GGA-PBE predicts that the (001) surface of rock-salt ZrN (space group Fm-3m) (9.2 Å film) has a work function φ of 2.1 eV. In experiments on ZrN (Fm-3m), the work function is 3.9 eV. WC predicts that a (001)-cut slab of AlCuCo2 (roughly 8 angstroms thick, using the ordered phase's crystallographic axes) has a work function φ of 4.8 eV. GGA-PBE predicts that the (100) surface of TaNiAl2 (space group I-4m2) (7.5 Å film) has a work function φ of 4.2 eV. HSE predicts that a (100)-oriented surface of ordered NbAs0.5P0.5 (space group Pmm2) (11.8 Å thick) has a work function φ of 4.8 eV. GGA-PBE predicts that a (001)-oriented surface of IrSi (space group P213) (7.1 Å thick) has a work function φ of 4.7 eV. As measured, IrSi (Pnma) has a work function of 5.08 eV (photoemission in UHV). GGA-PBEsol predicts that a (010)-oriented surface of TiWO4 (space group Cmmm) (6.9 Å thick) has a work function φ of 5.2 eV. GGA-PBEsol predicts that a (11-20)-oriented surface of ordered Ta0.5Nb0.5C (space group P-6m2) (4.5 Å thick) has a work function φ of 4.0 eV. DFT-LDA predicts that the (11-20) surface of rhombohedral Bi (space group R-3m) (9.2 Å film) has a work function φ of 4.3 eV. Experimentally, Bi (rhombohedral, R-3m) has a work function of 4.34 eV. PBE+D3(BJ) predicts that the (001) surface of InGaBi2 (space group P-4m2) (9.6 Å film) has a work function φ of 4.4 eV. optB88-vdW gives a freestanding sheet of SnTiSe4 (space group Pmn21) (1L nanosheet) a work function φ of 6.0 eV. GGA-PBE gives a (010)-oriented surface of ordered NiGe0.5Si0.5 (space group Pmn21) (5.4 Å thick) a work function φ of 4.7 eV. RPBE predicts that a (100)-oriented surface of AlTi2As (space group Imm2) (6.9 Å thick) has a work function φ of 3.2 eV. r²SCAN predicts that a (110)-oriented surface of Heusler InCu2Sc (9.1 Å thick) has a work function φ of 4.1 eV. DFT-LDA gives the (010) surface of VCrAs2 (space group Pmc21) (12.3 Å film) a work function φ of 3.6 eV. DFT-LDA gives a (001)-oriented surface of rock-salt NbC (space group Fm-3m) (9.0 Å thick) a work function φ of 3.9 eV. As measured, NbC (Fm-3m) has a work function of 3.8 eV. GGA-PBEsol predicts that a (11-20) film of Ce2NAs (about 8 Å thick (on the ordered crystal's own axes), with Y for the outermost Ce) has a work function φ of 3.1 eV.